First-principles data

strontium disilicide (R-3m), neutral missing Si atom (VSi), 36-atom cell by PBEsol => electronic density of states near the Fermi level (within about 0.4 eV) 0.318 states/eV per atom
lithium zinc nitride (F-43m), (110) surface plane, 8.6 Å film by HSE06@PBE => VBM depth below vacuum 4.7 eV
tetragonal rutile vanadium dioxide by PBE => formation energy from the elements -2.4 eV per atom; vs lab value: formation enthalpy = -713 kJ/mol (tetragonal)
Y2CH2 (P-3m1), Si substitutional on C (SiC), 1 in 6 by PBE => electronic density of states near the Fermi level (within about 0.4 eV) 0.247 states/eV per atom
aluminum diboride, (11-20) thin film, about 8 Å thick by PBEsol => work function Φ 4.9 eV
MnFe2Co2 (Imm2), (010) surface, 6.9 Å film by PBEsol (remark: doubtful) => theoretical band gap 0.0 eV
potassium (Im-3m), (111) surface plane, 7.6 Å film by RPBE (remark: doubtful: it includes the strain energy of another functional's geometry) => surface energy 0.1 J m⁻²; vs lab value: K (Im-3m): mean surface energy = 0.12 J/m²
TiFeSb4 (I422), (100) surface plane, 13.3 Å film by PBE => electronic density of states near the Fermi level (within about 0.2 eV) 0.590 states/eV per atom, near-E_F spin polarization -22.65 %, highest spin magnetic moment among all atomic sites 2.525 μ_B
MoRuGe2 (P21) by PET-OMat-S (machine-learned potential) => Hill-averaged shear modulus G_H 77.03 GPa, VRH Young's modulus 201.3 GPa, Hill-averaged Poisson ratio 0.307, aggregate compressional wave velocity V_P 5.426 km/s, isotropic aggregate V_S 2.865 km/s, Debye temperature from elastic constants 385.5 K
tantalum pentoxide (Cmmm), (110) surface plane, 3.7 Å film by PBE => mean nearest-neighbour distance 1.897 Å, slab thickness d between the centres of the outermost atoms 2.336 Å, smallest interatomic separation 1.827 Å
Ga5AlN6 (P3m1), neutral missing Al atom (VAl), 48-atom cell by PBEsol (remark: doubtful: the moment doesn't fit the electron count, so bands are partly filled on this k-mesh) => total spin moment per cell 2.88 μ_B, highest spin magnetic moment among all atomic sites 0.439 μ_B
BiSbTe3 (P21/m), nanosheet, 1 layer by PBEsol+D3 => E_vac − E_CBM 4.2 eV
Cu4InAu3Sn4 (P4mm), Pd substitutional on Au (PdAu) (site 3 of 3), 1 in 6 by PET-OMat-S (machine-learned potential) => substitutional energy -0.2 eV
A15 Nb3Al (Pm-3n), neutral Nb vacancy, 32-atom cell, Al-rich by PET-OMat-S (machine-learned potential) => E_form 2.1 eV
B2 CoFe (Pm-3m) by LDA => cell volume per atom 11 Å^3/atom; vs lab value: volume = 11.66 Å³/atom (diffraction)
Ge2SeS, sheet by MS2 => E_vac − E_CBM 3.4 eV